First-principles data

Task: estimate the r2SCAN result for perovskite SrFeO3 ((110) in-plane biaxial strain of -1.5%).
Answer: volume 11 Å³ per atom

Task: estimate the PBEsol result for BeZn3Te4 (P-4m2) (+2.4% biaxial strain in the (100) plane, other dimensions held).
Answer: energy relative to the unstrained cell 11.36 meV/atom and mean in-plane stress, positive in tension 2.728 GPa

Q: What does r2SCAN give for CuO (copper oxide) (No. 156) (remark: doubtful: two programs disagree under PBEsol)?
A: The lattice constant c is 15.89 Å.

Task: estimate the PBEsol result for NaGaSSe (No. 24).
Answer: bulk modulus 32 GPa

Task: estimate the optB86b-vdW result for ordered NiSn1.25Ge0.75 (No. 215) (+2.4% [001] uniaxial strain).
Answer: energy relative to the unstrained cell 4.149 meV/atom and uniaxial stress, positive in tension 2.983 GPa

Task: estimate the HSEsol result for Hf2SnPtSe8 (hafnium tin platinum selenide) (No. 156).
Answer: calculated band gap 0.7 eV

Task: estimate the r2SCAN result for intermetallic Co3Ga (No. 225) (remark: doubtful; without LO-TO splitting).
Answer: top optical phonon 252 cm⁻¹

Q: What does r2SCAN give for SrCa2As2 (strontium calcium arsenide) (No. 164) ((0001) in-plane biaxial strain of +1.2%)?
A: The volume is 31 Å³ per atom.

Q: What does r2SCAN give for AlInSbBi (No. 25) ((010) in-plane biaxial strain of -1.6%)?
A: The lowest optical phonon at the zone centre (negative if imaginary) is 37.94 cm⁻¹.

Q: What does HISS give for Cu2HgGeSe3Te (Cm)?
A: The volume is 24 Å³ per atom.

Task: estimate the PBEsol result for SrAg2GaGe (strontium silver gallium germanide) (No. 44) (keeping the SrZn2GaGe lattice).
Answer: calculated band gap 0.0 eV

Q: What does MS0 give for InGaAl4P6 (indium gallium aluminum phosphide) (No. 156) ((0001) in-plane biaxial strain of -3%)?
A: The calculated smallest direct gap is 2.194 eV.

Task: estimate the HSE06 result for intermetallic NbV2Mn3Al6 (No. 44).
Answer: density 5.565 g/cm³, mean distance to the nearest neighbour 2.522 Å, lattice constant a 4.183 Å, lattice constant b 12.53 Å, lattice constant c 5.937 Å and mean distance from V to its 8 nearest neighbours 2.533 Å

Task: estimate the LDA result for SnCGe2 (No. 115) (keeping the SnSiGe2 lattice).
Answer: density of states within about 0.2 eV of the Fermi level 0.475 states/eV per atom

Task: estimate the r2SCAN result for ilmenite CoMnO3 (remark: without LO-TO splitting).
Answer: top optical phonon 638 cm⁻¹

Task: estimate the PET-OMAD-S (machine-learned potential) result for BaAl2Se2Te2 (No. 66) (+2% [100] uniaxial strain).
Answer: energy relative to the unstrained cell 2.247 meV/atom and uniaxial stress, positive in tension 1.153 GPa

Task: estimate the PBEsol result for In2Ga2PSb3 (No. 8).
Answer: lowest optical phonon at the zone centre (negative if imaginary) 36.30 cm⁻¹

Task: estimate the r2SCAN result for TiNbSnC (titanium niobium tin carbide) (No. 164).
Answer: volume 15 Å³ per atom

Task: estimate the revTPSS result for MgTi2C (magnesium titanium carbide) (No. 194).
Answer: energy of formation -0.5 eV per atom

Task: estimate the r2SCANh+SOC result for SrZrP2O8 (No. 164).
Answer: calculated band gap 5.2 eV

Task: estimate the r2SCAN+rVV10 result for Ti2Si3C5 (No. 119) (remark: doubtful: it includes the strain energy of another functional's geometry).
Answer: energy of formation -0.3 eV per atom

Task: estimate the r2SCAN0 result for MgCu2O4 (I41/a).
Answer: calculated band gap 3.0 eV

Q: What does PBEsol give for intermetallic Mg5PdIn (No. 123)?
A: The bulk modulus is 52 GPa.

Task: estimate the PET-OMat-S (machine-learned potential) result for Ge2SiN4 (Fd-3m) (+3% biaxial strain in the (111) plane, other dimensions held).
Answer: energy relative to the unstrained cell 31.26 meV/atom and mean in-plane stress, positive in tension 16.28 GPa

Experimentally, unstrained InAs (F-43m) has a volume of 27.79 Å³/atom (diffraction).
Task: estimate the rev-vdW-DF2 result for wurtzite InAs (P63mc) (+0.8% uniaxial strain along [0001]).
Answer: volume 30 Å³ per atom

Task: estimate the r2SCAN+D3(BJ) result for ordered Si0.75Ge0.25N (No. 6).
Answer: static permittivity 8

Q: What does PBEsol give for Rb2TeO2F4 (No. 87) (-1.6% [001] uniaxial strain)?
A: The lowest optical phonon at the zone centre (negative if imaginary) is 64.82 cm⁻¹, the mean electronic relative permittivity is 2.205, the long-wavelength refractive index (mean over directions) is 1.485 and the birefringence (extraordinary less ordinary index) is 0.046.

Q: What does LDA give for Ge4SF6 (No. 146) (3 GPa)?
A: The volume is 14 Å³ per atom.

Q: What does HSE06 give for HfNbN2 (hafnium niobium nitride) (No. 187) (1:1 superlattice)?
A: The calculated band gap is 0.0 eV.

Task: estimate the PBEsol result for Bi2InTe2Se2Cl (No. 8) (remark: doubtful: the cell and its end members may not have kept one structure).
Answer: energy of mixing from Bi2InSe4Cl and Bi2InTe4Cl in the C2/m structure 17.81 meV/atom

Task: estimate the HSE06 result for intermetallic TiRuCoGa (No. 216) (8 GPa) (remark: without LO-TO splitting).
Answer: top optical phonon 291 cm⁻¹

Task: estimate the LDA result for Ca2PF (No. 59) (remark: doubtful).
Answer: mean electronic relative permittivity 6.863 and long-wavelength refractive index (mean over directions) 2.620